GeH₂ClI (Pna2₁, #33), 4 GPa by SevenNet-0+D3(BJ) (machine-learned potential) (remark: doubtful: it relaxed to a cell whose proportions differ from the given one's by over 8%) => atomic volume 19.1 Å3/atom
Ge4SSe2Te (P4/mmm) by PET-MAD-S 1.6 (machine-learned potential) => lowest zone-centre optic mode frequency (negative when imaginary) -149.9 cm⁻¹
ordered Ta₀.₅Nb₀.₅O₂ (R3m, #160) by r²SCAN (remark: doubtful: it includes the strain energy of another functional's geometry) => formation energy from the elements -2.44 eV/atom
LaAlF6 (Fm-3m), -2% uniaxial strain along [110] by HSE06 => calculated electronic band gap 9.26 eV
AgSbS₁₆F₆ (C2/c, #15), 2 GPa by PET-OMAD-S+D3(BJ) (machine-learned potential) (remark: without LO-TO splitting) => maximum zone-center phonon frequency (no LO-TO splitting) 624 cm⁻¹
Zr₄CoNi intermetallic (I422, #97) by HSE06 => calculated electronic band gap 0.00 eV
chalcopyrite CuGaS₂ (I-42d, #122), [110] axis strained uniaxially by -3% by HSE06 => lattice parameter a 5.279 Å, c-axis lattice parameter 10.70 Å, ρ_calc 4.399 g cm⁻³, ⟨dNN⟩ 2.286 Å, minimum first-shell distance around S 2.280 Å, longest S bond length in the first coordination shell 2.313 Å [measured: unstrained CuGaS2 (I-42d): a = 5.36 Å (298 K); unstrained CuGaS2 (gallite, I-42d): density = 4.35 g/cm³ (calculated from X-ray cell)]
zircon-type GdVO₄, +1.5% equibiaxial strain in (100) by r²SCAN => atomic volume 14.1 Å3/atom [measured: unstrained GdVO4 (I41/amd): volume = 13.63 Å³/atom (diffraction)]
CoIrNi₄Zn₂C₂ (I4/mmm, #139) by r²SCAN => mean density of states in a window of roughly ±0.2 eV centred on EF 0.591 states/eV per atom, Hill shear modulus 88.45 GPa, VRH-averaged elastic modulus E 235.1 GPa, elastic tensor component C11 314.4 GPa, elastic tensor component C12 200.6 GPa, elastic tensor component C13 137.3 GPa
ordered PbHg₂S₀.₅Se₂.₅ (P3m1, #156) by r²SCAN => atomic volume 31.9 Å3/atom
ZnSnSeTe (I-4m2, #119) by r²SCAN (remark: doubtful: it includes the strain energy of another functional's geometry) => formation energy from the elements -0.26 eV/atom
calcium iron ruthenium selenide Ca₃FeRuSe₈ (R3m, #160) by HSE06 => calculated electronic band gap 0.00 eV
TiRuAl2 (F-43m), +2.25% biaxial strain in the (111) plane, other dimensions held by HSE06 => calculated electronic band gap 0.63 eV
AlSr2NbO6 (P4/mmm) by r²SCAN (remark: doubtful) => me* 0.43 m_0
CsCaP (P4/nmm) by MACE-MPA-0 (machine-learned potential) => B0 28 GPa
Sr4TeSe3 (P4/mmm) by HSE06 => formation energy from the elements -2.16 eV/atom